{"compound": "GdNbO4", "space_group": "C2/c", "system": "+2% uniaxial strain along [010]", "experiment": "unstrained GdNbO4 (monoclinic fergusonite, C2/c): band gap 4.93 eV (powder, UV-vis diffuse reflectance)", "method": "PBE0", "remark": "doubtful: the k-points may have missed a band edge, or a crossing of bands", "calculated band gap [eV]": 5.92}
{"compound": "tetragonal ZrSe₂", "space_group": "P4/nmm, No. 129", "experiment": "ZrSe2 (1T, P-3m1): band gap 1.1 eV", "method": "DFT (LDA)", "calculated band gap [eV]": 0.00}
{"compound": "Ta5VCo10", "space_group": "Immm", "system": "+3% biaxial strain in the (001) plane, other dimensions held", "method": "hybrid DFT (HSE06)", "calculated band gap [eV]": 0.00}
{"compound": "cubic SnO₂", "space_group": "Fd3̄m, No. 227", "experiment": "SnO2 (rutile, P42/mnm): band gap 3.6 eV (single crystal)", "method": "hybrid DFT (HSE06)", "calculated band gap [eV]": 3.69}
{"compound": "tetragonal GaZnCuIr", "space_group": "I4̄m2, No. 119", "system": "-1.2% (001) biaxial strain", "method": "DFT-PBEsol", "calculated band gap [eV]": 0.00}
{"compound": "pyrite PtN₂", "system": "-0.8% (001) biaxial strain", "method": "hybrid DFT (HSE06)", "calculated band gap [eV]": 2.76}
{"compound": "rhombohedral NbLaP₂", "space_group": "R3̄m, No. 166", "method": "PBEsol+DMFT", "calculated band gap [eV]": 0.00}
{"compound": "trigonal Sn₂PdPt₃Y₂", "space_group": "P3m1, No. 156", "method": "PBEsol+DMFT", "calculated band gap [eV]": 0.00}
{"compound": "GaBr2I", "space_group": "C2/m", "system": "at 2 GPa", "method": "HSE06+D3(BJ)", "calculated band gap [eV]": 3.76}
{"compound": "PtNi2In4", "space_group": "R-3m", "system": "+3% uniaxial strain along [0001]", "method": "mBEEF", "calculated band gap [eV]": 0.00}
{"compound": "rhombohedral Cu₃Ag₂", "space_group": "R3̄m, No. 166", "method": "r2SCAN+rVV10", "calculated band gap [eV]": 0.00}
{"compound": "VSnSe4", "space_group": "C2/m", "system": "on the lattice of VPtSe4", "method": "hybrid DFT (HSE06)", "calculated band gap [eV]": 0.00}